compound; symmetry; case; method; remark; cell volume per atom [A^3/atom]; expt.
rhombohedral BeCd4S2Te3; R3m, no. 160; -; PET-MAD-S 1.6 (machine-learned potential); -; 28.5; -
rhombohedral perovskite KNbO3; -; -; WC; -; 12.8; KNbO3 (P4mm): volume = 12.98 Å³/atom (diffraction)
SrCd3O4; Pm-3m; -; AM05; -; 14.1; -
cubic Ag3Te; Pm-3m, no. 221; -; optB86b-vdW; -; 19.8; -
tetragonal ZrAuAl2; P4/mmm, no. 123; -; optB88-vdW; -; 17.8; -
orthorhombic CuPdAg4; Pmmm, no. 47; -; DFT-PBEsol; -; 15.4; -
tetragonal Hf8Fe3Ni; P422, no. 89; -; DFT (r2SCAN); -; 18.0; -
trigonal Ti3Ta3Al2C4; P-3m1, no. 164; -; hybrid DFT (HSE06); -; 12.8; -
HfZrTi4; Immm; -; hybrid DFT (HSE06); -; 19.1; -
orthorhombic AgNO3; P21212, no. 18; -; MACE-MPA-0 (machine-learned potential); doubtful: it relaxed to a cell whose proportions differ from the given one's by over 8%; 14.4; AgNO3 (Pbca): volume = 12.97 Å³/atom (diffraction)
monoclinic La4Cr4SeS; C2/m, no. 12; -; hybrid DFT (HSE06); "not the ground state; doubtful"; 23.0; -
cubic ordered Cd0.25Zn0.75Se; P-43m, no. 215; -; r2SCAN-L; -; 24.4; -
trigonal ordered Sc0.5Al0.5N; P3m1, no. 156; -; PET-OMat-S (machine-learned potential); -; 12.6; -
MgNb2O6; C2/m; -; MACE-MPA-0 (machine-learned potential); -; 13.0; MgNb2O6 (Pbcn): volume = 11.31 Å³/atom (diffraction)
rhombohedral Ta2CoNi3; R-3m, no. 166; -; hybrid DFT (HSE06); -; 12.5; -
monoclinic ordered Rb0.5K0.5O; C2/c, no. 15; -; SCAN+rVV10; -; 20.1; -
Al3PAsSb; C222; -; PET-OMat-S (machine-learned potential); -; 24.6; -
monoclinic InAl2GaAsSb3; Pm, no. 6; -; SCAN0; -; 28.2; -
RbGaO2; I-42d; -; MACE-MPA-0 (machine-learned potential); -; 17.0; -
monoclinic ScCuO2; C2/m, no. 12; -; hybrid DFT (HSE06); -; 12.9; ScCuO2 (P63/mmc): volume = 12.78 Å³/atom (11 K, diffraction)
tetragonal AgGaGe5; P4/mmm, no. 123; -; N12; -; 18.8; -
tetragonal Y8Ru2CoNi; P422, no. 89; -; BLYP; -; 25.0; -
cubic MgScIrNi; F-43m, no. 216; -; DFT-PBEsol; -; 15.0; -
half-Heusler YNiBi; -; under an applied pressure of 4 GPa; DFT (r2SCAN); -; 21.4; -
Pd3Ag; I4/mmm; -; r2SCAN+D3(BJ); -; 15.2; -
trigonal GaB2P3; P3m1, no. 156; under an applied pressure of 16 GPa; DFT (LDA); -; 12.4; -
rhombohedral ordered InP0.5As0.5; R3m, no. 160; +3% (0001) biaxial strain; PET-OMat-S (machine-learned potential); -; 29.3; -
tetragonal BaMnRhP2; I-4m2, no. 119; -; DFT (r2SCAN); -; 19.2; -
trigonal NbWSSe3; P3m1, no. 156; -0.8% (0001) biaxial strain; BEEF-vdW; -; 22.0; -
tetragonal Au3AgCu2; P4/mmm, no. 123; -; HISS+SOC; doubtful: it relaxed to a cell whose proportions differ from the given one's by over 8%; 15.5; -
chalcopyrite AgAlTe2; -; -1.6% (110) biaxial strain; MACE-MPA-0+D3(BJ) (machine-learned potential); -; 29.8; unstrained AgAlTe2 (I-42d): volume = 29.31 Å³/atom (diffraction)
trigonal RbCsHg2As2; P-3m1, no. 164; -; DFT (r2SCAN); -; 33.8; -